Calculated properties

Q: What does rVV10 give for LaRu$_{3}$Si$_{2}$ (P6/mmm, No. 191) (remark: doubtful: it includes the strain energy of another functional's geometry)?
A: The formation energy from the elements is -0.5 eV per atom.

Q: What does r²SCAN give for BaYMn$_{2}$O$_{5}$ (P4/mmm, No. 123) (remark: not the ground state)?
A: The density of states N(E) averaged over approximately E$_{F}$ ± 0.2 eV is 0.149 states/eV per atom, the electron spin polarization in an energy window around E$_{F}$ is 38.26 % and the largest local spin magnetic moment μ$_{spin}$ is 3.925 μ_B.
As measured, BaYMn2O5 (P4/nmm) has an ordered moment of 2.91 μB (for Mn, powder neutron diffraction).

Q: What does BLYP give for KBiHf$_{2}$O$_{6}$ (Pmm2, No. 25)?
A: The volume is 15 A^3/atom.

Q: What does rev-vdW-DF2 give for WNbSe$_{2}$Te$_{2}$ (P3m1, No. 156) (-1.6% (0001) biaxial strain)?
A: The volume is 23 A^3/atom.

Q: What does PBEsol give for Fe$_{7}$CoPdNi$_{5}$ (P4mm, No. 99)?
A: The density of states N(E) averaged over approximately E$_{F}$ ± 0.4 eV is 0.912 states/eV per atom, the electron spin polarization in an energy window around E$_{F}$ is -33.27 % and the largest local spin magnetic moment μ$_{spin}$ is 2.658 μ_B.

Q: What does LAK give for La2SnN2S2 (P-6m2)?
A: The calculated E$_{g}$ is 0.0 eV.

Task: estimate the PBEsol result for MgZnO2 (Cm) (-0.75% biaxial strain in the (001) plane).
Answer: calculated E$_{g}$ 1.9 eV
In experiments on Mg0.5Zn0.5O (alloy), the band gap is 4.5 eV (film).

Q: What does LDA give for BaSrZrGeO$_{6}$ (F-43m, No. 216) (lattice parameters set to BaSrZrSnO$_{6}$ values)?
A: The calculated lowest direct band-gap energy E$_{dir}$ is 3.075 eV.

Task: estimate the PBEsol result for a sheet of BiSbSe$_{3}$.
Answer: ionisation energy 5.6 eV

Task: estimate the PBEsol result for Gd2Mo2O7 (Fd-3m) (-0.5% uniaxial strain along [001]).
Answer: net magnetic moment μ 1.6 Bohr magnetons per atom
Experiment gives unstrained Gd2Mo2O7 (cubic pyrochlore, Fd-3m) a saturation moment per atom of 1.436 μB (powder, 2.5 K, magnetisation).

Q: What does PBEsol give for Sn$_{2}$GePb$_{2}$ (Imm2, No. 44)?
A: The θ$_{D}$^el is 153.9 K.

Q: What does r²SCAN give for rubidium chloride (Fm-3m, No. 225) (lattice parameters set to KCl values)?
A: The calculated lowest direct band-gap energy E$_{dir}$ is 6.079 eV.
In the lab, unstrained RbCl (NaCl type, Fm-3m) shows a band gap of 8.2 eV.

Task: estimate the PBE result for CuInIr$_{4}$O$_{8}$ (F-43m, No. 216) (uniaxial [110] strain of +1.2%).
Answer: crystal density 10.10 g/cm³, ⟨d$_{NN}$⟩ 2.099 Å, minimum distance from Ir to its nearest neighbors 2.078 Å, distance from Ir to its farthest first-shell neighbor 2.098 Å and average lateral strain -0.464 %

Q: What does LDA (VWN) give for TaNbC2 (P-6m2) (+2.4% biaxial strain in the (11-20) plane)?
A: The density of states N(E) averaged over approximately E$_{F}$ ± 0.2 eV is 0.870 states/eV per atom and the Fermi-surface average of v$_{F}$ is 3.265 10⁵ m/s.

Task: estimate the PET-OMAD-S (machine-learned potential) result for lithium bismuthide (P6$_{3}$/mmc, No. 194).
Answer: G$_{H}$ 19.23 GPa, Young's modulus (Voigt–Reuss–Hill average) 45.50 GPa, elastic stiffness coefficient c$_{11}$ 62.54 GPa, elastic stiffness coefficient c$_{12}$ 11.82 GPa, elastic stiffness coefficient c$_{13}$ 2.45 GPa and elastic stiffness coefficient c$_{33}$ 57.84 GPa

Task: estimate the PBEsol result for a sheet of germanium monosulfide.
Answer: calculated E$_{g}$ 1.3 eV